Calculations on NaMnO2 (P-1) (+1% uniaxial strain along [001]) with DFT-r2SCAN yield a maximum atom-resolved spin moment of 3.222 Bohr magnetons. Measurements on unstrained NaMnO2 (P-1) find an ordered moment of 2.92 μB (for Mn, neutron powder diffraction).
With HSE06@PBE, we obtain for cubic BaZrO₃ (initial space group: Pm-3m) a calculated min. direct gap of 5.296 eV. When BaZrO3 (Pm-3m) is measured, the smallest direct gap is 4.89 eV (cubic perovskite, UV-visible transmittance).